DFT results

r2SCAN meta-GGA run on monoclinic MgGeN2 (Cm) finished: calculated bandgap = 1.89 eV; vs experiment: MgGeN2 (Pna21): band gap 4.28 eV (film, optical transmittance)
HSE06 hybrid DFT run on MgNbVO6 (Cm) finished: calculated bandgap = 4.14 eV
revM11 run on In2TeO6 (Cmce) finished: calculated bandgap = 6.52 eV
HSEsol run on VRuPd2 (P4/mmm) finished: calculated bandgap = 0.00 eV
DFT-LDA run on tetragonal Pt6CuSb (I4/mmm) finished: calculated bandgap = 0.00 eV
DFT (PBEsol) run on Sc5Co (C2/m), +1% biaxial strain in the (001) plane finished: calculated bandgap = 0.00 eV
HSE06 hybrid DFT run on Cu2Ni (P-3m1) finished: calculated bandgap = 0.00 eV
mBEEF run on cubic TaAg3 (Fm-3m) finished: calculated bandgap = 0.00 eV
HSE06 hybrid DFT run on rhombohedral Sc6UO12 (R-3) finished: calculated bandgap = 3.96 eV
DFT (PBEsol) run on orthorhombic CoNiAl3 (Imm2), +1% biaxial strain in the (100) plane, other dimensions held finished: calculated bandgap = 0.00 eV
rSCAN run on Mn2As2O7 (C2/m), spins ferromagnetic finished: calculated bandgap = 1.06 eV
HSE06 hybrid DFT run on Ag2MnSiS4 (I-42m), spins 120° spiral finished: calculated bandgap = 2.60 eV
HSE06 hybrid DFT run on monoclinic FeNO4 (C2) finished: calculated bandgap = 3.47 eV
HSE06+D3(BJ) run on Lu2Se3 (R-3m) finished: calculated bandgap = 2.46 eV
r2SCAN meta-GGA run on monoclinic AsOF (Cc), at 2 GPa finished: calculated bandgap = 4.54 eV
HSE06 hybrid DFT run on triclinic Ta5VRhNi (P1), P1 order with 50% unlike pairs finished: calculated bandgap = 0.00 eV
HISS+SOC run on Ta4Pt5Pd (P4/mmm), +4.5% uniaxial strain along [100], other dimensions held finished: calculated bandgap = 0.00 eV
DD-r2SCANH run on orthorhombic C6H10N2O4 (Ibam), at 8 GPa finished: calculated bandgap = 3.07 eV
r2SCAN meta-GGA run on orthorhombic MnFe14Si (Cmmm), +2.25% uniaxial strain along [100], other dimensions held finished: calculated bandgap = 0.00 eV
SCAN run on trigonal Li3AgLu4Se8 (P-3m1) finished: calculated bandgap = 1.65 eV
HSEsol run on β-PbO (Pbcm), at 1 GPa finished: calculated bandgap = 2.90 eV; vs experiment: PbO (massicot, Pbcm) at ambient pressure: band gap 2.8 eV
PBEsol+DMFT run on trigonal MoVSeTe3 (P3m1) finished: calculated bandgap = 0.00 eV
HSE06 hybrid DFT run on tetragonal HfTiPt9In (I4/mmm) finished: calculated bandgap = 0.00 eV
HSE06 hybrid DFT run on orthorhombic SnTiO3 (Amm2) finished: calculated bandgap = 2.25 eV; vs experiment: SnTiO3 (R-3): band gap 1.82 eV (powder, diffuse reflectance)